DFT results

- hexagonal cobalt disilicide in P6/mmm, no. 191: PET-OMat-S (machine-learned potential) atomic volume 12.8 Å3/atom; vs experiment: CoSi2 (Fm-3m): volume 12.87 Å³/atom (diffraction)
- LaYAl2O6 in R32, -2% biaxial strain in the (0001) plane: DFT (PBE) atomic volume 10.5 Å3/atom
- Ag3Cu3Sn2 in Pm: WC N(E) within ~0.2 eV of EF 0.253 states/eV per atom
- orthorhombic CaCl2 in Pnnm: SevenNet-0 (machine-learned potential) (remark: without LO-TO splitting) ω_max(Γ) 236 cm⁻¹
- rhombohedral Si₉Sn in R3m, no. 160, at the lattice parameters of GeSi₉: RPBE N(E) within ~0.2 eV of EF 0.066 states/eV per atom
- trigonal Au₃CsO₂ in P-3m1, no. 164, (10-10)-plane biaxial strain: -2.25%: DFT (PBE) (remark: doubtful) effective mass of electrons 1.76 mₑ
- zincite (zinc oxide): PET-OMAD-S (machine-learned potential) Voigt–Reuss–Hill shear modulus 38.40 GPa, Young's modulus (Voigt–Reuss–Hill average) 105.7 GPa, elastic constant C11 196.6 GPa, elastic constant C12 123.2 GPa, elastic constant C13 106.6 GPa, elastic constant C33 217.4 GPa; vs experiment: shear modulus 44.3 GPa, Young's modulus 124 GPa (wurtzite, Voigt average from measured single-crystal stiffnesses), C11 210 GPa (single crystal), C12 121.1 GPa (zincite, single crystal, 298 K), C13 106.1 GPa (hexagonal), C33 210.9 GPa (zincite, single crystal, 298 K)
- monoclinic Al₄As₃Sb in Cm, no. 8: SevenNet-l3i5+D3(BJ) (machine-learned potential) Voigt–Reuss–Hill shear modulus 26.55 GPa, Young's modulus (Voigt–Reuss–Hill average) 69.75 GPa, Poisson's ratio (Voigt–Reuss–Hill average) 0.314, HV (empirical estimate) 4.009 GPa, speed of sound (longitudinal, polycrystalline) 5.034 km s⁻¹, polycrystalline shear wave velocity 2.624 km s⁻¹
- trigonal CdHgTe₃Zn in P3m1, no. 156: PBEsol+D3 (remark: doubtful: the gap is so narrow that the bands may be crossed or inverted) calculated energy band gap 0.07 eV
- tetragonal Al₂HfO₆Sr in I-42m, no. 121: AM05 (remark: doubtful: it includes the strain energy of another functional's geometry) formation energy per atom -3.06 eV atom⁻¹
- tetragonal GeSi₂Sn in P-4m2, no. 115, (001)-plane biaxial strain: +1.2%: DFT (PBE) lowest q = 0 optical phonon frequency ν_opt (minus sign if imaginary) 81.62 cm⁻¹
- PtFe in R-3m: DFT-LDA total magnetic moment per atom 1.52 μB per atom; vs experiment: PtFe (L1_0, P4/mmm): saturation moment per atom 1.7 μB (approximate value, magnetometry)
- cubic SrTiO3 in Pm-3m: DFT (PBEsol) atomic volume 11.8 Å3/atom; vs experiment: volume 11.91 Å³/atom (diffraction)
- V2CN in P-3m1, -2% uniaxial strain along [0001]: DFT (PBEsol) atomic volume 8.7 Å3/atom
- WMoAsP in Pmm2, +4.5% uniaxial strain along [010], other dimensions held: optB88-vdW N(E) within ~0.4 eV of EF 0.540 states/eV per atom
- orthorhombic Hf₂NaO₆Sc in Pmm2, no. 25, at a pressure of 4.5 GPa: DFT (PBEsol) effective mass of electrons 0.75 mₑ
- ilmenite cadmium metastannate: DFT (PBEsol) lattice parameter a 5.493 Å, c 14.99 Å, crystal density 7.098 g cm⁻³, mean nearest-neighbour (NN) spacing 2.095 Å, shortest Cd–neighbor distance in the first coordination shell 2.227 Å, longest Cd bond length in the first coordination shell 2.460 Å; vs experiment: a = 5.454, c = 14.968 Å (ilmenite); CdSnO3 (perovskite type, Pnma): density 7.615 g/cm³ (X-ray cell volume)
- MgPbO2, sheet: DFT (PBE) lowest q = 0 optical phonon frequency ν_opt (minus sign if imaginary) 176.2 cm⁻¹
- hexagonal CoInNi in P6₃/mmc, no. 194: DFT (PBEsol) atomic volume 13.5 Å3/atom
- tetragonal Cu₃Ni in I4/mmm, no. 139, +2% uniaxial deformation along [100], cell otherwise fixed: DFT (PBEsol) mean magnitude of the group velocity on the Fermi surface 5.517 10⁵ m/s, E_strain 2.843 meV per atom, σ_uniaxial (tensile > 0) 4.438 GPa
- monoclinic NbO₁₀TaV₂ in Pm, no. 6: r2SCAN meta-GGA hole effective mass mh* harmonically averaged over directions 2.554 mₑ
- GeSb2Se2Te2, sheet: DFT-LDA (remark: doubtful) CBM depth below vacuum 5.36 eV
- monoclinic germanium carbide in Cm, no. 8: r2SCAN+rVV10 (remark: doubtful) N(E) within ~0.2 eV of EF 0.043 states/eV per atom
- trigonal GaInSeTe in P-3m1, no. 164, (0001)-plane biaxial strain: +1%: PBE+D3(BJ) perpendicular strain ε⊥ along the (0001) normal -0.624 %
- orthorhombic N₂NbTa in Pmm2, no. 25: DFT (PBEsol) lowest q = 0 optical phonon frequency ν_opt (minus sign if imaginary) 208.5 cm⁻¹
- CsRbSnF6 in P3m1, -1% biaxial strain in the (10-10) plane: DFT-LDA calculated energy band gap 5.13 eV
- rhombohedral Au₃Ni₃Sn₂ in R3m, no. 160, at a pressure of 20 GPa: MACE-MPA-0 (machine-learned potential) atomic volume 14.6 Å3/atom
- monoclinic Co₅Pd₂ in C2/m, no. 12, (100)-plane biaxial strain: -1.5%: EAM (force field) atomic volume 12.2 Å3/atom
- HfTiS4 in Cmmm, +4.5% biaxial strain in the (001) plane, other dimensions held: DFT (PBE) mean nearest-neighbour (NN) spacing 2.473 Å, shortest Ti–neighbor distance in the first coordination shell 2.432 Å, longest Ti bond length in the first coordination shell 2.680 Å
- Co2Ni3Si10 in Immm: DFT (PBEsol) N(E) within ~0.4 eV of EF 0.178 states/eV per atom
- trigonal CuHfN₂ in P3m1, no. 156, -1.5% [0001] uniaxial strain: PET-MAD-S 1.6 (machine-learned potential) atomic volume 11.4 Å3/atom
- InGa2AlO6 in R3, +1.12% shear strain between [0001] and [11-20]: DFT (PBEsol) (remark: doubtful) hole effective mass mh* harmonically averaged over directions 1.842 mₑ